First-principles data

CoPtPdSi3 [P4mm], at 5 GPa by DFT-PBEsol -> volume 12.5 Å3/atom
C4H4As8 [P2_1/c, no. 14] by rVV10 -> volumetric mass density 3.646 g/cm3, mean nearest-neighbor separation 1.651 Å, cell parameter a 9.561 Å, cell length b 6.262 Å, cell length c 12.73 Å, ∠(a, c) of the conventional cell 128.9 deg
Li2Na2O4Rh [C2/m, no. 12] by SevenNet-l3i5 (machine-learned potential) (remark: without LO-TO splitting) -> highest phonon wavenumber at q = 0 (without LO–TO splitting) 594 1/cm
Au6InSn [Cmmm, no. 65] by DFT-r2SCAN -> reflectance at 589 nm 74.06 %, refractive index at 589 nm 1.686, optical constant k at λ = 589 nm 4.333, optical constant k at λ = 193 nm 1.765
As2Si2TaV [P4mm, no. 99] by DFT-r2SCAN -> formation enthalpy -0.50 eV atom⁻¹
CSc5 [R-3m, no. 166], shear strain of +1.5% between the [11-20] and [1-100] directions by DFT-PBEsol -> N(E) within ~0.2 eV of E_F 1.373 states/eV per atom, energy relative to the unstrained structure 0.626 meV atom⁻¹, shearing stress 0.644 GPa
Pt2Pb5 [R-3m] by PET-OMAD-S (machine-learned potential) -> bulk modulus 60 GPa
RbCaSbBr6 [P-31m] by evGW0@r2SCAN -> theoretical bandgap energy 3.34 eV
Al3As6B4N [R3m, no. 160] by TASK -> N(E) within ~0.4 eV of E_F 0.056 states/eV per atom
C12H11Cl3CoN6 [P-1, no. 2], 2 GPa by r2SCAN+D3(BJ) -> wavenumber of the lowest-lying optical phonon at the Brillouin zone centre (negative if imaginary) 20.11 1/cm
GeNi2Pd3Si4 [Amm2, no. 38] by DFT-PBEsol -> formation enthalpy -0.35 eV atom⁻¹
CaNaSb [F-43m, no. 216] by r2SCAN50 -> theoretical bandgap energy 4.10 eV
Cl2GeLa2 [R-3m, no. 166], biaxial ε_∥ = +2.4%, (0001) plane by MVS -> theoretical minimum direct band gap 1.103 eV
La8Al2Sb2SeS3 [C2/m] by r2SCAN+SOC (remark: doubtful: it includes the strain energy of another functional's geometry) -> formation enthalpy -1.58 eV atom⁻¹
tetragonal CaTiO3 [I4/mcm], -1.5% uniaxial strain along [110] by DFT-HSE06 -> volume 11.0 Å3/atom [experiment: unstrained CaTiO3 (I4/mcm): volume 11.76 Å³/atom (298 K, diffraction)]
C2CaO6Sn [R-3, no. 148], biaxial ε_∥ = +3%, (0001) plane by DFT (LDA) -> effective mass of electrons 1.10 mₑ
GeOs3 [P6_3/mmc, no. 194] by DFT (LDA) -> volume 13.9 Å3/atom
ordered CuIn0.5Al0.5SSe [P1, no. 1] by PBEsol+D3(BJ) -> theoretical minimum direct band gap 0.508 eV
Ge2Hf2Mo [P4/mbm, no. 127] by r2SCAN+SOC -> volume 17.3 Å3/atom
Bi2Ge2Te5 [Cm, no. 8] by BLYP -> theoretical bandgap energy 0.23 eV
TaAgCu [P4/nmm], -1% uniaxial strain along [100] by DFT-r2SCAN -> cell length c 12.24 Å, volumetric mass density 12.43 g/cm3, mean nearest-neighbor separation 2.742 Å, shortest Ta–X distance (X in the first shell) 2.757 Å, longest Ta bond length in the first coordination shell 3.017 Å, mean transverse strain ε_trans 0.336 %
CoGeIr2Ni3Si5 [Pmm2, no. 25] by rMS-RPBEl (remark: doubtful: it includes the strain energy of another functional's geometry) -> formation enthalpy -0.40 eV atom⁻¹
CdSb2 [P-3m1] by DFT-PBEsol -> formation enthalpy 0.06 eV atom⁻¹
Y4Hf3Ge3O18 [Cm] by DFT-HSE06 (remark: doubtful: it includes the strain energy of another functional's geometry) -> formation enthalpy -3.00 eV atom⁻¹
TiBr2Cl [Amm2], +0.5% biaxial strain in the (100) plane by HSE06+D3 -> cell parameter a 5.876 Å, cell length b 11.50 Å, cell length c 6.789 Å, volumetric mass density 3.520 g/cm3, mean nearest-neighbor separation 2.465 Å, shortest Br–X distance (X in the first shell) 2.504 Å
MoSe8Sn3, atomically thin sheet by PBEsol+SOC (remark: not the ground state) -> total magnetic moment per atom 0.07 μ_B/atom
InRh2Ta2 [I4/mmm, no. 139] by HSE12s -> theoretical bandgap energy 0.00 eV
N2O5Zr4 [I4cm, no. 108], biaxial ε_∥ = +2%, (110) plane by MACE-MPA-0+D3(BJ) (machine-learned potential) -> volume 12.4 Å3/atom
Ag2PdSn4 [C2/m, no. 12] by DFT-HSE06 -> volume 22.4 Å3/atom
Mg2Ge2As3P [C2] by DFT-r2SCAN -> volume 23.9 Å3/atom
D019 WCo3 [P63/mmc], +2.4% biaxial strain in the (0001) plane by DFT-PBEsol -> theoretical bandgap energy 0.00 eV
Ni3W [P2_1/m, no. 11], at the lattice parameters of TaNi3 by DFT-r2SCAN -> mean nearest-neighbor separation 2.528 Å, ⟨d⟩ from the W site to its 12 NNs 2.573 Å